Benchmark for EuGa4 (I4/mmm)

Volume: calculated: the RPA on the volume (on r2SCAN's orbitals) 20.08 Å³/atom; DFT (PBE) 20.84 Å³/atom; r2SCAN meta-GGA 20.17 Å³/atom; PET-OMat-S (machine-learned potential) 20.95 Å³/atom; SevenNet-0 (machine-learned potential) 20.97 Å³/atom; DFT (PBEsol) 19.58 Å³/atom | measured: 20.94 Å³/atom (diffraction)
Lattice constant a: calculated: DFT (PBEsol) 4.332 Å; DFT (PBE) 4.431 Å | measured: 4.38 Å (BaAl4-type tetragonal, single crystal, 4.5 K, single-crystal TOF neutron diffraction)
Lattice constant c: calculated: DFT (PBE) 10.62 Å; DFT (PBEsol) 10.44 Å | measured: 10.72 Å (diffraction); 10.648 Å (BaAl4-type tetragonal, single crystal, 30 K, single-crystal TOF neutron diffraction); 10.75 Å (BaAl4 type); 10.63 Å (BaAl4-type tetragonal, single crystal, 4.5 K, single-crystal TOF neutron diffraction)
Net moment: calculated: DFT (PBEsol) 1.373 μB/atom; HISS 1.398 μB/atom; r2SCAN meta-GGA 1.383 μB/atom; LAK 1.38 μB/atom; HSE06 hybrid DFT 1.396 μB/atom; LDA (VWN) 1.376 μB/atom; DFT (PBE) 1.373 μB/atom | measured: 1.4 μB (saturation moment per atom, BaAl4-type tetragonal, single crystal, in a saturating field, 2 K, isothermal magnetisation); 1.38 μB (saturation moment per atom, single crystal, in a saturating field, saturation magnetization)